crystal; symmetry; system; functional; remark; result; observed
BiI3; P-3; +3.6% biaxial strain in the (0001) plane; HSE06@PBE; -; calculated electronic band gap 3.02 eV; unstrained BiI3 (R-3): band gap = 1.7 eV
ordered InP0.25As0.5Sb0.25; Aem2; -; PET-OMat-S+D3(BJ) (machine-learned potential); -; "G_VRH 24.36 GPa; polycrystalline Young's modulus (Hill) 63.11 GPa; highest zone-center phonon frequency of the computed cell 293.7 cm-1; total-energy difference E − E(ordered Pmm2) 3.577 meV atom⁻¹"; -
Cs5NaSe3; P-62m; -; PET-MAD-S 1.6 (machine-learned potential); without LO-TO splitting; highest phonon wavenumber at q = 0 (without LO–TO splitting) 226 cm-1; -
CoFe; R-3m; -; PW91; -; "density of states within about 0.2 eV of the Fermi energy 1.105 states/eV per atom; average v_F 2.873 10⁵ m/s; spin polarization P close to the Fermi level -58.96 %; highest spin moment of any atom 2.509 μB"; CoFe (Pm-3m): ordered moment = 2.9 μB (for Fe)
Ga3Al3AsP5; P1; at a pressure of 1 GPa; DFT (PBE); -; calculated electronic band gap 1.51 eV; -
V2TaNbO8; Immm; spins alternating (110) planes; DFT (PBE); -; volume per atom 11.2 Å³/atom; -
cubic PbZrO3; Pm-3m; -; DFT (PBEsol); -; average electron effective mass 0.27 m0; -
ordered Ta1.5Nb0.5O5; Pm; at a pressure of 5 GPa; HSE06@PBE; -; calculated electronic band gap 3.96 eV; -
ordered Mg0.25Zn0.75O; R3m; (10-10) plane strained biaxially by -1%; rigid-ion Morse (force field); -; volume per atom 11.7 Å³/atom; -
ordered YSc0.5In0.5N2; R3m; at a pressure of 16 GPa; DFT (PBEsol); -; volume per atom 12.1 Å³/atom; -
Ag2GeO3; Cmc2_1; in the Na2GeO3 lattice; DFT (PBEsol); -; "mean nearest-neighbour distance 1.894 Å; average nearest-neighbor distance at the 5-coordinate Ag site 2.449 Å"; -
α-Ca; -; -; DFT (PBE); -; "D_calc 1.577 g cm⁻³; mean nearest-neighbour distance 3.908 Å; cell parameter a 5.527 Å; average nearest-neighbor distance at the 12-coordinate Ca site 3.908 Å"; density = 1.54 g/cm³ (given as relative density), a = 5.56 Å (α, fcc, 298 K)
Ba2TiSnO6; P4/mmm; (001) plane strained biaxially by +2.4%; rigid-ion Morse (force field); -; "E(ε) − E(0) 11.67 meV atom⁻¹; mean in-plane stress (negative in compression) 5.570 GPa"; -
Cs3SbAsBr9; P3m1; -; PET-OMat-S (machine-learned potential); -; "C44 4.69 GPa; Poisson's ratio from the Hill-averaged bulk and shear moduli 0.280; longitudinal wave speed c_L in a polycrystal 1.952 km/s; polycrystalline transverse sound velocity 1.078 km/s; elastic Debye temperature θ_D 105.0 K"; -
SrTiO3; R3m; -; MACE-MPA-0+D3(BJ) (machine-learned potential); -; "G_VRH 75.75 GPa; polycrystalline Young's modulus (Hill) 193.0 GPa; energy difference ΔE with respect to the Pm-3m phase -0.28 meV atom⁻¹; Poisson's ratio from the Hill-averaged bulk and shear moduli 0.274; longitudinal wave speed c_L in a polycrystal 6.938 km/s; polycrystalline transverse sound velocity 3.873 km/s"; "SrTiO3 (Pm-3m): Young's modulus = 285 GPa, Poisson's ratio = 0.232 (bulk); SrTiO3 (perovskite structure, Pm-3m): transverse speed of sound = 4.78 km/s (polycrystal); SrTiO3 (perovskite, Pm-3m): longitudinal speed of sound = 8.029 km/s (298 K, Hill average of single-crystal elastic constants, ultrasonic pulse); SrTiO3 (perovskite, cubic, Pm-3m): shear modulus = 116.78 GPa (298 K, Hill average of single-crystal constants, ultrasonic pulse)"
FeNiB2; Pmc21; +2.25% biaxial strain in the (001) plane; DFT (PBEsol); -; "largest Ni–ligand distance in the first coordination shell 2.154 Å; out-of-plane strain normal to (001) -2.169 %"; -
Au4InSb; R3; -; DFT (r2SCAN); -; "D_calc 13.88 g cm⁻³; mean nearest-neighbour distance 2.832 Å; cell parameter a 5.629 Å; c lattice constant 13.39 Å; average nearest-neighbor distance at the 16-coordinate Sb site 3.318 Å"; -
Rb4PtPd; R-3m; -; DFT (PBE); doubtful: it includes the strain energy of another functional's geometry; ΔH_f 0.04 eV/atom; -
VTa2NbN4; P3m1; at 4.5 GPa; DFT (PBE); -; volume per atom 12.3 Å³/atom; -
MgGeSi2O6; R3; -; DFT (PBE); -; volume per atom 13.1 Å³/atom; -
WMnO4; Cmmm; -; DFT (PBE); -; calculated electronic band gap 0.00 eV; -
Mn; Fm-3m; -; DFT (PBEsol); -; "D_calc 8.816 g cm⁻³; mean nearest-neighbour distance 2.446 Å; cell parameter a 3.459 Å; average nearest-neighbor distance at the 12-coordinate Mn site 2.446 Å"; Mn (phase not stated): density = 7.4 g/cm³ (293 K, one allotrope, not named)
RbAu5; P6/mmm; -; vdW-DF-cx; -; density of states within about 0.2 eV of the Fermi energy 0.213 states/eV per atom; -
beta-K2Hg3Ge2S8; -; -; PBE0@PBE; -; calculated direct gap E_g,dir 3.723 eV; -
TaNb2VO10; Pm; ε_[010] = -1.2%, uniaxial; PET-OMat-S+D3(BJ) (machine-learned potential); -; "E(ε) − E(0) 1.329 meV atom⁻¹; uniaxial tensile stress (negative in compression) -2.543 GPa"; -
CaPb3; Pm-3m; -; DFT (PBE); -; "ħω_p (directional average) 4.576 eV; ⟨ρλ⟩ (orientational average) 20.67 10⁻¹⁶ Ω m²"; -
B1 HfN; -; -; PW91; without LO-TO splitting; highest phonon wavenumber at q = 0 (without LO–TO splitting) 486 cm-1; -
Hf5CB4; R-3m; -; MACE-MPA-0 (machine-learned potential); -; bulk modulus K 191 GPa; -
ordered CoGe0.4Si0.6; P4/mmm; (001) plane strained biaxially by +0.5%; DFT (PBE); -; out-of-plane strain normal to (001) -0.618 %; -
WRuSi; P-62m; -; revPBE; -; calculated electronic band gap 0.00 eV; -
β-NiAl; -; -; DFT (LDA); -; volume per atom 11.4 Å³/atom; volume = 11.96 Å³/atom (diffraction)
GaB7N8; Imm2; at 1.5 GPa; DFT (LDA); -; average electron effective mass 0.51 m0; -